Ir2ZnAl (P4/mmm) / HSE06 / lowest zone-center optical phonon frequency (negative if imaginary): 114.9 cm^-1
LiSrSb (P4/nmm, no. 129) / HISS+SOC / computed energy band gap: 1.27 eV
Hf3Pt2 (P-3m1, no. 164) / AM05 (remark: without LO-TO splitting) / highest phonon wavenumber at q = 0 (without LO–TO splitting): 140 cm^-1
MnAuNi (I4mm, no. 107) / PET-OMat-S (machine-learned potential) (remark: not the ground state) / ΔH_f: -0.06 eV atom⁻¹
L12 Fe3Pt (Pm-3m, no. 221), (111) plane strained biaxially by -1.5% / PBEsol+DMFT / maximum PM-phase persistent d-shell moment: 2.268 Bohr magnetons / largest instantaneous d-shell magnetic moment: 2.637 Bohr magnetons
L12 Fe3Ga, (001) plane strained biaxially by +2% / PBEsol / volume: 11.7 Å^3/atom [experiment: unstrained Fe3Ga (Pm-3m): volume = 12.67 Å³/atom (diffraction)]
CuPt-type InAlP2, (0001) plane strained biaxially by -2% / PET-OMat-S+D3(BJ) (machine-learned potential) / volume: 22.1 Å^3/atom
lautite (CuAsS) (Pnma) / PET-OMAD-S (machine-learned potential) / volume: 18.9 Å^3/atom [experiment: volume = 19.35 Å³/atom (298 K, diffraction)]